ordered Ge0.75Si0.25 in C2/m, +1.6% biaxial strain parallel to (100), zero out-of-plane strain
functional: DFT (PBEsol)
remark: doubtful: the gap is so narrow that the bands may be crossed or inverted
calculated direct gap E_g,dir: 0.334 eV

Al3P2As in Imm2, +2% uniaxial strain along [001], other dimensions held
functional: revPBE
calculated direct gap E_g,dir: 1.736 eV

ordered Si0.5Ge0.5O2 in Cmmm
functional: HSE06@PBE
calculated direct gap E_g,dir: 5.373 eV

rhombohedral lanthanum ferrite, ferromagnetic (0001) planes stacked antiferromagnetically
functional: DFT (PBE)
calculated direct gap E_g,dir: 0.720 eV

ordered In0.5Ga0.5N in P3m1, using the InAlN2 cell parameters
functional: DFT (PBEsol)
calculated direct gap E_g,dir: 0.413 eV
observed: In0.5Ga0.5N (alloy, wurtzite, P63mc): band gap 1.75 eV (film, 295 K, optical absorption)

Zn5CdO6 in P3m1, using the MgZn5O6 cell parameters
functional: WC
remark: doubtful: the gap is so narrow that the bands may be crossed or inverted
calculated direct gap E_g,dir: 0.143 eV

HfPbLa2O6 in R-3
functional: DFT (PBE)
calculated direct gap E_g,dir: 2.763 eV

Sn3ZnO4 in P4mm
functional: PBE0
calculated direct gap E_g,dir: 2.996 eV